## HfV in P-6m2
WC results
net magnetic moment μ: 0.6 Bohr magnetons per atom

## Pd3Nb2S8 in Pbam
PET-OMat-S+D3(BJ) (machine-learned potential) results
mean atomic volume: 19 Å³/atom

## WMoO6, two-dimensional structure, uniaxial strain ε_xx = +1%, x ∥ shortest lattice vector
PBE results
hole conductivity effective mass (directional harmonic mean): 1.225 m0
ΔE vs. the undeformed cell: 0.649 meV/atom
uniaxial stress as force per unit width (positive for tension): 1.589 N/m

## C, two-dimensional structure
SCAN results
remark: doubtful
WF: 4.2 eV

## NaBeAs in F-43m
PET-MAD-S 1.6 (machine-learned potential) results
lowest zone-center optical phonon frequency (negative if imaginary): 241.2 1/cm

## W2S3Te in P3m1, uniaxially strained by +0.5% along [1-100]
PBE0@PBE results
computed minimum direct band gap: 2.267 eV

## InGaSe2, sheet, -1% uniaxial strain along a shortest lattice vector
PET-OMat-S+D3(BJ) (machine-learned potential) results
ΔE vs. the undeformed cell: 0.589 meV/atom
uniaxial stress as force per unit width (positive for tension): -0.578 N/m

## Ag11CuSn4 in Amm2
PET-OMat-S (machine-learned potential) results
Hill shear modulus: 15.53 GPa
Young's modulus E in the Hill approximation: 43.51 GPa

## Ni2AsBr in P-6m2, at 5 GPa
PBEsol results
density of states within about 0.2 eV of the Fermi energy: 0.593 states/eV per atom
mean carrier speed at the Fermi energy: 3.771 10⁵ m/s

## Sc2BN3 in I4/mmm
PET-MAD-S 1.6 (machine-learned potential) results
Hill shear modulus: 87.12 GPa
Young's modulus E in the Hill approximation: 212.0 GPa
c11: 224.5 GPa
c12: 18.53 GPa
c13: 71.25 GPa
c33: 436.8 GPa

## CoFe in Imma
PBE results
density of states within about 0.4 eV of the Fermi energy: 1.172 states/eV per atom
spin polarization ratio near the Fermi energy: -48.05 %
max. atomic spin moment m_s: 2.613 Bohr magnetons
ΔE relative to the R-3m configuration: -5.971 meV/atom
measured: Fe0.5Co0.5 (B2, Pm-3m): ordered moment = 3 μB (for Fe, ordered alloy, approximate value, polarised neutron diffraction)

## CsCl-type NiAl
PBEsol results
density of states within about 0.2 eV of the Fermi energy: 0.414 states/eV per atom
mean carrier speed at the Fermi energy: 7.347 10⁵ m/s

## Ag3Cu3Sn2 in Pmm2
PBE results
lattice constant a: 4.610 Å
unit-cell parameter b: 5.885 Å
unit-cell parameter c: 5.058 Å
ρ: 9.095 g/cm3
average distance from each atom to its closest neighbor: 2.799 Å

## bct Sn in I4/mmm
r²SCAN results
incompressibility: 49 GPa
measured: bulk modulus = 56.65 GPa (body-centered tetragonal, high-pressure phase, extrapolated to zero pressure, diamond anvil XRD)

## CoNiCu in P3m1, -3% [1-100] uniaxial strain, lateral dimensions fixed
PBE results
average distance from each atom to its closest neighbor: 2.443 Å
shortest center-to-vertex distance in the Cu coordination polyhedron: 2.447 Å
longest Cu bond length in the first coordination shell: 2.554 Å

## AuZn2Ga2 in Ccc2, -1.5% biaxial strain in the (010) plane, other dimensions held
PBE results
remark: doubtful
⟨σ_∥⟩ (tension positive): -2.049 GPa

## Co3N4 in Fd-3m, with the lattice vectors of Co3O4
PBE results
remark: doubtful
density of states within about 0.4 eV of the Fermi energy: 0.842 states/eV per atom

## LiNbO3 in C2/m
PBEsol results
lowest zone-center optical phonon frequency (negative if imaginary): 64.01 1/cm
average ε_∞: 4.378
isotropically averaged refractive index n(λ → ∞): 2.092
measured: LiNbO3 (R3c): electronic permittivity = 4.5 (single crystal, at 1060 nm, square of refractive index at 1.06 um), refractive index = 2.31 (average)

## GeSi5C6 in P3m1
PET-OMAD-S (machine-learned potential) results
mean atomic volume: 11 Å³/atom

## L12 LuAl3
PBEsol results
remark: doubtful
mean carrier speed at the Fermi energy: 7.365 10⁵ m/s

## Ta4WTiC6 in C2/m, (100) in-plane biaxial strain of -1.2%
vdW-DF-cx results
density of states within about 0.4 eV of the Fermi energy: 0.321 states/eV per atom
ΔE vs. the undeformed cell: 6.138 meV/atom
⟨σ_∥⟩ (tension positive): -7.741 GPa

## HfZrO4 in P-4m2, strained +2.4% in shear between [001] and [110]
PBEsol results
lowest zone-center optical phonon frequency (negative if imaginary): 99.98 1/cm
average ε_∞: 5.360

## GeSi2 in P-3m1, (0001) in-plane biaxial strain of +1%
LDA results
hole conductivity effective mass (directional harmonic mean): 0.219 m0
ΔE vs. the undeformed cell: 2.680 meV/atom
⟨σ_∥⟩ (tension positive): 2.085 GPa

## CdSc2O4 in Fd-3m
SevenNet-0+D3(BJ) (machine-learned potential) results
Hill shear modulus: 50.08 GPa
Young's modulus E in the Hill approximation: 134.3 GPa
c11: 186.3 GPa
c12: 117.3 GPa
c44: 64.30 GPa
Poisson's ratio ν_H in the Hill approximation: 0.341

## stannite-type Cu2ZnSnSe4, (100) in-plane biaxial strain of +1.5%
PET-OMat-S+D3(BJ) (machine-learned potential) results
mean atomic volume: 23 Å³/atom
measured: unstrained Cu2ZnSnSe4 (I-42m): volume = 22.93 Å³/atom (diffraction)

## Nb2SeS in P-6m2
SCAN results
density of states within about 0.2 eV of the Fermi energy: 0.689 states/eV per atom
mean carrier speed at the Fermi energy: 4.955 10⁵ m/s

## VRuO4 in Cmmm, -1% biaxial strain in the (001) plane
CHGNet 0.3.0 (machine-learned potential) results
remark: doubtful: it relaxed to a cell whose proportions differ from the given one's by over 8%
mean atomic volume: 11 Å³/atom

## CoAgZn2 in P4/mmm, (001) in-plane biaxial strain of +1%
r²SCAN results
mean carrier speed at the Fermi energy: 5.595 10⁵ m/s

## TaVSe5 in Pm
PBEsol results
ρ: 5.365 g/cm3
average distance from each atom to its closest neighbor: 2.382 Å
lattice constant a: 6.550 Å
unit-cell parameter b: 3.884 Å
unit-cell parameter c: 7.625 Å
conventional unit cell angle β: 90.68 degrees

## MgGeBr5Cl, two-dimensional structure
HSE06@PBE results
remark: doubtful
conduction band minimum below the vacuum level: 5.1 eV

## θ-CuGa2, (001) in-plane biaxial strain of -0.75%
PBEsol results
mean atomic volume: 15 Å³/atom
measured: unstrained CuGa2 (P4/mmm): volume = 15.59 Å³/atom (diffraction)

## TiMn5Sn2 in Amm2, (100) in-plane biaxial strain of +3%
PBE results
remark: doubtful
longest Ti bond length in the first coordination shell: 3.132 Å
strain perpendicular to the (100) plane: -1.720 %